Calculated properties

Crystal  Symmetry  Case  Theory  V/N [Å³/atom]  experiment
orthorhombic Cd<sub>3</sub>CaO<sub>4</sub>  #47  -  r2SCAN  13  -
orthorhombic GaNi<sub>2</sub>Y<sub>2</sub>  #71  -0.75% (001) biaxial strain  PBEsol  18  -
TiAl3-type InPd<sub>3</sub>  -  under 7.5 GPa  optB88-vdW  16  -
tetragonal Cu<sub>2</sub>La<sub>4</sub>O  #139  -  r2SCAN  26  -
rhombohedral AlGa<sub>4</sub>P<sub>2</sub>As<sub>3</sub>  #160  +3% (0001) biaxial strain  r2SCAN  23  -
rhombohedral Ca<sub>2</sub>BaSeO<sub>6</sub>  #148  -1% (0001) biaxial strain  PBEsol  14  -
tetragonal InKTe<sub>2</sub>  #119  -  PET-OMat-S (machine-learned potential)  38  InKTe2 (I4/mcm): volume 33.53 Å³/atom (diffraction)
monoclinic Li<sub>3</sub>NaB<sub>2</sub>F<sub>10</sub>  #12  -  WC  11  -
cubic ZnNi<sub>4</sub>Yb  #216  -  MACE-MPA-0 (machine-learned potential)  13  -
monoclinic In<sub>2</sub>Ag<sub>2</sub>Se<sub>3</sub>Te  #5  -  PBEsol  29  -
tetragonal InY<sub>3</sub>  #123  -  rMS-RPBEl  31  -
tetragonal aluminum arsenate  #141  -  MS0  10  AlAsO4 (P3121): volume 13.61 Å³/atom (173 K, diffraction)